Computed values

lithium cadmium antimonide (LiCdSb) in P63mc
functional: PET-OMat-S (machine-learned potential)
bulk modulus: 27 GPa

lead tin sulfide (Pb3SnS4) in C2/m
functional: hybrid DFT (HSE06)
theoretical smallest direct gap: 0.600 eV

LaPbO2Br in I4mm, (001)-plane biaxial strain: +1%
functional: DFT (r2SCAN)
volume: 22 Å³ per atom

titanium niobium boride (TiNbB4) in Pmma, superlattice, 2/2 stacking
functional: hybrid DFT (HSE06)
density of states within about 0.4 eV of the Fermi level: 0.221 states/eV per atom

nickel germanide (NiGe2) in Fm-3m
functional: DFT-PBEsol
highest zone-centre vibration of the computed cell: 238.7 cm⁻¹

NbMoS2Se2 in P-6m2
functional: r2SCAN+rVV10
formation energy: -1.0 eV per atom

BSe in R-3m
functional: r2SCAN+D3(BJ)
remark: without LO-TO splitting
highest zone-center phonon: 1044 cm⁻¹

Ca-Au compound CaAu2 in Imma
functional: DFT-PBEsol
lattice constant a: 4.586 Å
lattice constant b: 6.980 Å
lattice constant c: 8.145 Å
density: 11.06 g/cm³
mean distance to the nearest neighbour: 2.845 Å
measured: a = 4.6, b = 7.085, c = 8.055 Å (diffraction, on the paper's own axes)

yttrium copper selenide (YCuSe2) in P2/m
functional: DFT (r2SCAN)
electron effective mass: 0.37 electron masses

cubic inverse perovskite Ca3GeO
functional: rev-vdW-DF2
volume: 21 Å³ per atom
measured: volume = 21.14 Å³/atom (diffraction)

InCuHgSiS4 in I-4
functional: r2SCAN+SOC
formation energy: -0.4 eV per atom

Zr4S2Te5Se in P1
functional: r2SCAN+D3(BJ)
volume: 29 Å³ per atom

Ba2LuAsO6 in Fm-3m
functional: hybrid DFT (HSE06)
theoretical band gap: 5.0 eV

MgBePb2As4 in I-4
functional: DFT-PBEsol
lowest optical phonon at the zone centre (negative if imaginary): 46.50 cm⁻¹

Cd3Zn3S2Te4 in Cm, (001) in-plane biaxial strain of +1.5%, no out-of-plane cell relaxation
functional: DFT-PBEsol
lowest optical phonon at the zone centre (negative if imaginary): 25.02 cm⁻¹

ZrPdLi in Fmm2
functional: HISS
density of states within about 0.4 eV of the Fermi level: 0.412 states/eV per atom